We ran HSE06@PBE on CaZn2P2 in P-3m1 (-3% uniaxial strain along [0001], other dimensions held) and found that its calculated band gap is 1.36 eV.

When anatase titanium(IV) oxide in I4₁/amd (at 2.5 GPa) is calculated with GW (G0W0 from PBE), the calculated band gap is 3.58 eV. Experiment gives TiO2 (anatase, I41/amd) at ambient pressure a band gap of 3.2 eV (bulk).

We ran AM05 on magnesium aluminium oxide spinel (remark: doubtful: it includes the strain energy of another functional's geometry) and found that its formation energy from the elements is -2.97 eV atom⁻¹. In experiments on MgAl2O4 (Fd-3m), the formation enthalpy is -2299.3 kJ/mol, or -3.4044 eV/atom (spinel, 298 K).

When MoAg2 in Immm (on the lattice of MoPt2) is calculated with r²SCAN, the net magnetic moment μ is 0.33 Bohr magnetons per atom.

When GeSiC₂ in P-4m2 (+1% uniaxial strain along [001], other dimensions held) is calculated with GGA-PBEsol, the average nearest-neighbor distance ⟨dNN⟩ is 1.920 Å, the shortest center-to-vertex distance in the C coordination polyhedron is 1.903 Å and the longest C–neighbour distance in the first coordination sphere is 1.973 Å.

When Al₂SbP in P3m1 is calculated with PET-OMAD-S (machine-learned potential), the formation energy from the elements is -0.27 eV atom⁻¹.

We ran GGA-PBEsol on NiAs-type nickel monoantimonide (+1.5% uniaxial strain along [0001]) and found that its basal-plane ρλ is 9.363 10⁻¹⁶ Ω m², its ρ0λ along c is 10.22 10⁻¹⁶ Ω m², its elastic strain energy is 1.480 meV atom⁻¹ and its uniaxial stress (tension positive) is 2.157 GPa.

We ran GGA-PBEsol on rutile zinc(II) fluoride (+1% biaxial strain in the (001) plane) and found that its volume is 11.8 Å³ per atom. In experiments on unstrained ZnF2 (P42/mnm), the volume is 11.56 Å³/atom (diffraction).

When Sr₄Te₃S in Pm-3m is calculated with PBE+D3(BJ), the CBM effective mass is 0.30 m₀.

We ran r²SCAN on caesium hexachloroplumbate(IV) in Fm-3m (on the lattice of Cs2PtCl6) and found that its average nearest-neighbor distance ⟨dNN⟩ is 2.787 Å and its avg. NN distance at the Pb site (6 neighbors) is 2.541 Å.

When SrAl₂Ge₂ in P-3m1 (on the lattice of SrAl2Si2) is calculated with r²SCAN, the DOS near EF (about ±0.2 eV) is 0.059 states/eV per atom.

When orthorhombic thallium monoiodide is calculated with GGA-PBEsol, the Debye temperature ΘD from the average sound velocity is 104.2 K. In experiments on it, the Debye temperature is 103 K (polycrystal, calorimetric, specific heat at 1.7-20 K).